Within r2SCAN+rVV10, Ac10N9H [#83] is found to have an average volume per atom of 21 A^3/atom.

Rb2LiAlAs2 [#59] was studied in HSE06+D3, where its average volume per atom equals 27 A^3/atom.

Mg2NiRhAs2 [#115] was studied in r²SCAN, where its average volume per atom equals 17 A^3/atom.

Within r²SCAN, NiSi [Cmcm] is found to have an average volume per atom of 12 A^3/atom. In the lab, NiSi (Pnma) shows a volume of 12.15 Å³/atom (diffraction).

Within r²SCAN, (NH4)3CsSn4F12 [#1] is found to have an average volume per atom of 14 A^3/atom.

Cu5Sb4Te5 [#160] was studied in r²SCAN, where its average volume per atom equals 28 A^3/atom.

Within r²SCAN, Ir6GaSn2B3 [P-62m] is found to have an average volume per atom of 15 A^3/atom.

AcNi2As2 [#62] was studied in r²SCAN, where its average volume per atom equals 19 A^3/atom.

GeOsS [#31] was studied in r2SCAN+rVV10, where its average volume per atom equals 16 A^3/atom.

Ta4W18SbP [#99] was studied in GGA-PBEsol, where its average volume per atom equals 16 A^3/atom.

Tl7Sc9O24 [#2] was studied in r²SCAN, where its average volume per atom equals 13 A^3/atom.

CsBaAu3 [Cmcm] was studied in r²SCAN, where its average volume per atom equals 32 A^3/atom.

Ti16N17 [P-6m2] was studied in r2SCAN+rVV10, where its average volume per atom equals 9 A^3/atom.

ScZrCo2Si2 [P21/m] was studied in r²SCAN, where its average volume per atom equals 15 A^3/atom.

Within r²SCAN, Pb3TiO5 [Pmc21] is found to have an average volume per atom of 17 A^3/atom.

Within r²SCAN, Ti4PdZnGa10 [P4/mmm] is found to have an average volume per atom of 15 A^3/atom.